formula & space group & case & experimental value & functional & result \\
\hline
aluminum hydride & No. 63 & - & AlH3 (R-3c): optical gap = 3.72 eV (powder, UV-vis diffuse reflectance absorption edge) & HSE06@PBE & theoretical band gap 3.94 eV \\
FeBi$_2$ScO$_6$ & No. 146 & -1.2% [0001] uniaxial strain & - & PBEsol & lattice constant a 5.656 Å; lattice constant c 13.90 Å; density 7.952 g/cm³; mean distance to the nearest neighbour 2.061 Å; shortest distance from Bi to its first shell of neighbours 2.292 Å; longest distance from Bi to its first shell of neighbours 2.476 Å \\